First-principles data

When rock-salt ytterbium telluride is calculated with BLYP, the shear modulus (isotropic average) is 24.5 GPa, the Young's modulus (isotropic average) is 58.8 GPa, the isotropic Poisson's ratio is 0.201, the stiffness matrix element C11 is 78.3 GPa, the stiffness matrix element C12 is 10.1 GPa and the stiffness matrix element C13 is 10.1 GPa.
When gamma′-tetrairon nitride is calculated with r2SCAN+rVV10, the Fe spin moment is 3.12 μB. As measured, it has an ordered moment of 2.01 μB (E2_1 cubic, for Fe, 3c site).
When hcp scandium (space group P63/mmc) is calculated with rVV10, the cell length a is 3.306 Å and the c-axis length is 5.139 Å. In the lab, Sc (P63/mmc) shows a = 3.308, c = 5.265 Å (hexagonal).
We ran PBE on cubic calcium zirconate and found that its volume per atom is 14.1 Å³ per atom. When it is measured, the volume is 12.99 Å³/atom (diffraction).
When Ba(N3)2 (space group P21/m) is calculated with r2SCAN+D4, the volume per atom is 16.1 Å³ per atom.
We ran vdW-DF3-opt2 on EuKSiS4 (space group P21) and found that its cell length a is 6.508 Å, its lattice constant b is 6.488 Å, its c-axis length is 8.560 Å and its β is 108.05 °.
When HgCr2S4 (space group Fd-3m) is calculated with r2SCAN, corrected for spin-orbit coupling, the enthalpy of formation is -0.86 eV/atom.
When TaCl3 (tantalum trichloride) (space group C2/m) is calculated with optB88-vdW, the enthalpy of formation is -1.43 eV/atom. As measured, TaCl3 (phase not stated) has a formation enthalpy of -553.5 kJ/mol (298 K).